compound & space group & case & experiment & functional & remark & atomic volume [Å3/atom] \\
\hline
ordered Al$_{0.5}$In$_{0.5}$Sb$_{0.625}$As$_{0.375}$ & P3m1 & - & - & DFT (LDA) & - & 29.0 \\
barium titanate (BaTiO$_{3}$) & Amm2 & (001) biaxial strain, ε = +1% & unstrained BaTiO3 (Amm2): volume = 12.85 Å³/atom (diffraction) & rigid-ion Morse (force field) & doubtful & 13.0 \\
FePt$_{3}$ & P4/mmm & (001) biaxial strain, ε = +1% & unstrained FePt3 (Pm-3m): volume = 14.42 Å³/atom (diffraction) & EAM (force field) & - & 14.0 \\
CuAu-I ordered InGaAs2 & P-4m2 & -1.5% uniaxial strain along [110] & - & AM05 & - & 25.4 \\
FNiPSn & P4/mmm & - & - & DFT-PBE & - & 17.4 \\
O$_{6}$Pb$_{2}$TaZr & P4/mmm & (001) biaxial strain, ε = -2.25% & - & DFT-PBEsol & - & 13.3 \\
benitoite-type BaO$_{9}$Si$_{3}$Ti & - & - & volume = 13.31 Å³/atom (diffraction) & DFT-PBE & - & 13.8 \\
YCuTe2 & P3m1 & +2.4% biaxial strain in the (10-10) plane & - & DFT-PBEsol & - & 27.8 \\
rock salt lead telluride & Fm-3m & 6 GPa & PbTe (Fm-3m) at ambient pressure: volume = 33.36 Å³/atom (120 K, diffraction) & SevenNet-l3i5 (machine-learned potential) & - & 31.5 \\
elpasolite CLLC & - & 1.5 GPa & - & DFT-PBEsol & - & 28.0 \\
rock-salt AgCl & Fm-3m & - & volume = 21.33 Å³/atom (diffraction) & PBE+D3(BJ) & - & 21.1 \\
NaCl-type erbium phosphide & - & - & - & PET-OMat-S (machine-learned potential) & not the ground state & 22.1 \\
YLaCo2Si2 & P4mm & at 2 GPa & - & PET-OMat-S (machine-learned potential) & - & 18.2 \\
α-tantalum & - & - & volume = 18.06 Å³/atom (diffraction) & DFT-PBE & - & 18.3 \\
Ca$_{3}$Cl$_{2}$Cu$_{2}$O$_{4}$ & I4/mmm & uniaxial strain ε = -2.4% along [001] & - & DFT-r2SCAN & - & 14.1 \\
hcp Ir & P63/mmc & - & Ir (Fm-3m): volume = 14.15 Å³/atom (diffraction) & DFT-PBEsol & - & 14.1 \\
NbN & Fm-3m & - & volume = 10.50 Å³/atom (diffraction) & revPBE & - & 11.0 \\
NbY & R-3m & - & - & DFT-PBEsol & - & 22.4 \\
In3Ga4AlSb8 & Pm & - & - & PET-OMat-S (machine-learned potential) & - & 32.4 \\
cadmium metastannate (CdSnO$_{3}$) & R32 & (0001) biaxial strain, ε = +3% & - & DFT-PBE & - & 13.9 \\
GeV2C2Sn & P3m1 & - & - & DFT (LDA) & - & 14.6 \\
IrPdGeSi & Pm & +2.4% biaxial strain in the (100) plane & - & DFT (LDA) & - & 15.1 \\
AsGa$_{6}$P$_{5}$ & Pmm2 & (100) biaxial strain, ε = -0.8% & - & DFT-PBE & - & 21.0 \\
ordered Mg$_{0.375}$Cd$_{0.375}$Zn$_{0.25}$O & Pmm2 & - & - & DFT-r2SCAN & - & 10.9 \\
CdSn3O4 & Pmm2 & at 4.5 GPa & - & r2SCAN+D3(BJ) & - & 15.5 \\
ordered MgSn$_{0.5}$Si$_{0.5}$N$_{2}$ & I-4 & - & - & PET-OMAD-S+D3(BJ) (machine-learned potential) & - & 12.0 \\
yttrium orthoaluminate (YAlO$_{3}$) & Cm & - & YAlO3 (P63/mmc): volume = 12.34 Å³/atom (diffraction) & MACE-MPA-0 (machine-learned potential) & - & 12.7 \\
AsNiPd & P-62m & - & - & AM05 & - & 13.5 \\
ordered Cs$_{0.5}$K$_{0.5}$Fe$_{2}$As$_{2}$ & Cmmm & - & - & DFT-PBE & - & 21.2 \\
chalcopyrite cadmium silicon arsenide & - & - & - & DFT-r2SCAN & - & 24.0 \\
In2GaAlSe6 & P-6m2 & at 1 GPa & - & DFT-PBEsol & - & 23.9 \\
CaCsF$_{7}$V & Cmcm & - & - & PBE+U & - & 16.2 \\